Simulation summary

## hexagonal In2ZrC (space group P6_3/mmc, no. 194)
GGA-PBEsol results
elastic constant C33: 191.5 GPa
elastic constant C44: 30.65 GPa
Poisson's ratio (Hill average): 0.332
longitudinal speed of sound in a polycrystal: 4.492 km/s
transverse speed of sound in a polycrystal: 2.255 km/s
elastic Debye temperature: 286.1 K

## Li4SiGeS6 (space group P1)
DD-PBE0 results
calculated band gap: 4.27 eV

## hexagonal LuAgO2 (space group P6_3/mmc, no. 194)
PET-MAD-S 1.6 (machine-learned potential) results
shear modulus (Hill average): 30.48 GPa
Young's modulus (Hill average): 83.80 GPa
elastic constant C11: 178.5 GPa
elastic constant C12: 59.04 GPa
elastic constant C13: 71.82 GPa
elastic constant C33: 260.5 GPa

## orthorhombic Sr2Cu3O5 (space group Immm, no. 71), sheared by +2.25% between the [010] and [001] axes
r²SCAN-L results
density of states within about 0.2 eV of the Fermi level: 0.442 states/eV per atom

## CsLaOTe (space group R3m)
GGA-PBEsol results
bulk modulus: 39 GPa

## orthorhombic Co5GaC2 (space group Immm, no. 71)
optPBE-vdW results
density of states within about 0.4 eV of the Fermi level: 0.838 states/eV per atom
largest spin moment on one atom: 0.863 μB

## tetragonal MgZr2Pt9 (space group P4/mmm, no. 123)
EAM (force field) results
elastic constant C44: 43.92 GPa
Poisson's ratio (Hill average): 0.437
longitudinal speed of sound in a polycrystal: 3.043 km/s
transverse speed of sound in a polycrystal: 1.016 km/s
elastic Debye temperature: 134.1 K

## monoclinic arsenic telluride (As2Te3) (space group C2/m, no. 12)
rev-vdW-DF2 results
remark: doubtful: it relaxed to a cell whose proportions differ from the given one's by over 8%
elastic constant C33: 45.19 GPa
elastic constant C44: 13.48 GPa
Poisson's ratio (Hill average): 0.267

## monoclinic Sr4In2Ge2BiAs (space group Pm, no. 6)
mBEEF results
remark: doubtful: it includes the strain energy of another functional's geometry
formation energy: -0.69 eV/atom

## Ga4NPSb2 (space group R3m)
PET-MAD-S 1.6 (machine-learned potential) results
elastic constant C11: 57.55 GPa
elastic constant C12: 89.24 GPa
elastic constant C13: 42.69 GPa
elastic constant C33: 141.8 GPa
elastic constant C44: 27.21 GPa

## monoclinic GaAlBSb3 (space group Cm, no. 8)
DFT-LDA results
remark: doubtful: the gap is so narrow that the bands may be crossed or inverted
calculated band gap: 0.10 eV

## UPd2Si2 (space group I4/mmm)
mBEEF results
density of states within about 0.4 eV of the Fermi level: 1.295 states/eV per atom
largest spin moment on one atom: 2.256 μB
experimental value: ordered moment 2.2 μB (for U, give or take 0.1, at 5 K, by neutron diffraction, on a single crystal)

## tetragonal magnesium boron nitride (Mg3BN3) (space group P4/mmm, no. 123), under biaxial strain of +1% in the (001) plane
r²SCAN results
volume: 10.8 Å³/atom
experimental value: unstrained Mg3BN3 (P63/mmc): volume 12.46 Å³/atom (diffraction)

## CrB-type scandium monosilicide
DFT-LDA results
density of states within about 0.2 eV of the Fermi level: 0.550 states/eV per atom
mean Fermi velocity: 4.076 10⁵ m/s

## orthorhombic NbNi5Pd3 (space group Imm2, no. 44), with the lattice vectors of NbPd3Au5
GGA-PBEsol results
remark: doubtful: the average over energy may be far from the value at the Fermi level itself, and can even change the other way
density of states within about 0.2 eV of the Fermi level: 1.342 states/eV per atom

## Li2Ta2SeTe3 (space group P3m1), at 2 GPa
HSE results
calculated band gap: 0.92 eV

## hexagonal WMoSe4 (space group P-6m2, no. 187), P-6m2 chemical order, 0% hetero-pairs
HSE06+D3 results
lattice constant a: 3.268 Å
lattice constant c: 13.13 Å
density: 8.148 g/cm³
mean distance to the nearest neighbour: 2.510 Å

## tetragonal C2ZnN2 (space group I-42d, no. 122), at 4 GPa
sX-LDA results
calculated band gap: 6.76 eV

## tetragonal Ti4CoNi8Al3 (space group P4/mmm, no. 123), at 8 GPa
HSE results
calculated band gap: 0.00 eV

## Cs2AlInC4O12 (space group P-1)
DD-r²SCANH results
calculated smallest direct gap: 8.079 eV

## tetragonal ZrRhAu (space group I4mm, no. 107)
MACE-MPA-0 (machine-learned potential) results
elastic constant C44: 63.16 GPa
Poisson's ratio (Hill average): 0.332

## YRh2P2 (space group P4/nmm)
rSCAN results
remark: doubtful: it includes the strain energy of another functional's geometry
formation energy: -1.16 eV/atom

## SnSe, sheet, +1.5% biaxial strain in its plane
SevenNet-0 (machine-learned potential) results
remark: without LO-TO splitting
highest zone-center phonon: 154 cm-1

## tetragonal Rb2CaMgSb2 (space group P-4m2, no. 115)
optB88-vdW results
elastic Debye temperature: 172.7 K

## orthorhombic CrAu5 (space group Cmmm, no. 65), -3.6% [010] uniaxial strain
AM05 results
magnetic moment: 0.69 μB/atom

## RhNiSi3Ge (space group P21/m)
r²SCAN results
energy relative to the Pm order: -0.351 meV/atom

## monoclinic IrPtCo6Si4 (space group Pm, no. 6), under biaxial strain of -0.5% in the (001) plane
GGA-PBEsol results
lattice constant a: 5.104 Å
lattice constant b: 3.713 Å
lattice constant c: 7.112 Å
density: 10.51 g/cm³
mean distance to the nearest neighbour: 2.293 Å
shortest distance from Ir to its first shell of neighbours: 2.382 Å

## orthorhombic Zn2SnC2 (space group Imm2, no. 44)
r²SCAN+rVV10 results
density of states within about 0.2 eV of the Fermi level: 0.276 states/eV per atom

## Y2ZnAl (space group P4/mmm)
GGA-PBEsol results
formation energy: -0.41 eV/atom

## monoclinic indium oxide (In2O3) (space group C2/m, no. 12)
GGA-PBEsol results
electron effective mass: 0.12 m_e
experimental value: In2O3 (Ia-3): electron mass 0.3 m_e (crystalline)

## monoclinic SrAuS2 (space group C2/m, no. 12)
HSE results
calculated smallest direct gap: 1.889 eV

## rhombohedral MgCdSeTe (space group R3m, no. 160), under biaxial strain of -2% in the (10-10) plane
evGW0@PBEsol results
calculated smallest direct gap: 1.927 eV